DFT results

Calculations on Zr2NiAs2 in P63/mmc with r2SCAN yield a calculated band gap of 0.00 eV.
With HSE06, we obtain for TlLuS2 in R3m a calculated band gap of 1.78 eV.
Calculations on Cs2NaAs7 in P21 with HSE06 yield a calculated band gap of 2.15 eV.
With r²SCAN+U, we obtain for Ca2FeAlO5 in Ima2 a calculated band gap of 2.27 eV.
With r²SCAN+rVV10, we obtain for CrWBr6 in P-31m a calculated band gap of 0.70 eV.
Calculations on Mg2Mn2NiAs3 in P63/mmc with r2SCAN yield a calculated band gap of 0.00 eV.
Calculations on KSc2InSe4 in P2/m with r²SCAN+rVV10 yield a calculated band gap of 0.61 eV.
With r2SCAN, we obtain for LiTmAg3Al in R3m (remark: 4f levels left out) a calculated band gap of 0.00 eV.
Calculations on KBaZn2As2 in P63/mmc with r2SCAN yield a calculated band gap of 0.00 eV.
Calculations on VNi2Ru in P4/mmm with r2SCAN yield a calculated band gap of 0.00 eV.
Calculations on As in P2/m with PBEsol yield a calculated band gap of 0.00 eV. Experimentally, As (amorphous) has a band gap of 1.18 eV (300 K).
Calculations on BaLuCuSe3 in Cmcm with HSEsol yield a calculated band gap of 1.65 eV.
Calculations on Ni4CoFe4S8 in F-43m with PBE yield a calculated band gap of 0.00 eV.
With r²SCAN+rVV10, we obtain for RbAg3Te2 in P-1 a calculated band gap of 0.61 eV.
With PBEsol, we obtain for LiAgS in Cmme a calculated band gap of 1.20 eV.
With HSE06, we obtain for KNaAl2H8 in R-3 a calculated band gap of 6.13 eV.
With HSEsol, we obtain for CuPS3 in C2221 a calculated band gap of 2.43 eV. Experimentally, CuPS3 (P42/mnm) has a band gap of 2.2 eV (298 K, UV-vis diffuse reflectance).
With HSE06, we obtain for Bi2Hg3S2Cl8 in C2/m a calculated band gap of 4.04 eV. As measured, it has a band gap of 3.26 eV (optical measurement).
With r2SCAN, we obtain for RhAuBi4 in Cm a calculated band gap of 0.00 eV.
With HSE06, we obtain for ThZr2O6 in C2/c a calculated band gap of 5.84 eV.
Calculations on Ho3NSe3 in C2/c with GW (G0W0@r²SCAN) (remark: 4f levels left out) yield a calculated band gap of 2.92 eV.
Calculations on Cs2Mn3S4 in Ibam with HSE06 yield a calculated band gap of 3.57 eV.
Calculations on TlOF in Fddd with r2SCAN yield a calculated band gap of 0.00 eV.
With HSE06, we obtain for CaHg4F10 in R-3m a calculated band gap of 3.24 eV.